Ag7 Ni1 (C2/m) by r2SCAN+rVV10 => atomic volume 16.1 Å3/atom
Pd1 V5 (P4/mmm) by DFT-PBEsol => atomic volume 13.3 Å3/atom
chalcopyrite zinc silicon diphosphide (I-42d), +1.6% biaxial strain in the (001) plane by hybrid DFT (HSE06) => atomic volume 19.4 Å3/atom
Ir1 W5 (Cmmm) by SevenNet-l3i5 (machine-learned potential) => atomic volume 16.1 Å3/atom
lutetium scandium oxide (R3m) by DFT (r2SCAN) => atomic volume 13.2 Å3/atom
In2 O6 Sn1 Sr1 (R-3), -0.5% biaxial strain in the (0001) plane by hybrid DFT (HSE06) => atomic volume 15.5 Å3/atom
Pb1 Se4 Sn2 Zn1 (P4mm) by DFT (r2SCAN) => atomic volume 26.3 Å3/atom
sodium carbodiimide (C2/m) by sX-LDA => atomic volume 12.1 Å3/atom
Ag1 Ti1 (Imma) by DFT (r2SCAN) => atomic volume 17.3 Å3/atom; vs observed: Ag1 Ti1 (P4/mmm): volume = 17.17 Å³/atom (diffraction)
La4MnPdN4 (Cmmm) by DFT-PBEsol => atomic volume 17.4 Å3/atom
Ti3NbCoAl5 (P4mm) by DFT (r2SCAN) => atomic volume 15.2 Å3/atom
In1 N2 Sc1 (P-3m1) by PET-OMat-S (machine-learned potential) => atomic volume 14.4 Å3/atom
Rb4MoS4 (P-43m) by AM05 => atomic volume 33.8 Å3/atom
Bi2 Ca1 In4 (C2/m) by DFT-PBEsol => atomic volume 28.0 Å3/atom
Bi1 Lu2 O2 (I4/mmm) by DFT-PBEsol => atomic volume 18.6 Å3/atom
Al1 As5 B2 Ga2 (Cm), +0.5% biaxial strain in the (010) plane by DFT-PBEsol => atomic volume 19.0 Å3/atom
S1 Se3 Ti5 (Cm) by DFT-PBEsol => atomic volume 17.1 Å3/atom
HfZrMn4 (F-43m), spins up-up-down-down by DFT-PBEsol => atomic volume 13.6 Å3/atom
RbLiAg2Se2 (C2/m) by PET-OMat-S (machine-learned potential) => atomic volume 33.6 Å3/atom
Sr6SiGeO2 (P4/mmm) by hybrid DFT (HSE06) => atomic volume 25.6 Å3/atom
TlGaSSe (P3m1), +0.75% uniaxial strain along [1-100] by rev-vdW-DF2 => atomic volume 26.1 Å3/atom
Ga2 Ir4 Mg1 V1 (P4/mmm) by DFT-PBEsol => atomic volume 13.8 Å3/atom
Nb1 Sb1 Ti1 (P4/nmm) by HISS => atomic volume 18.1 Å3/atom
Bi2 K1 O6 Ru1 (R3) by DFT-PBEsol => atomic volume 15.0 Å3/atom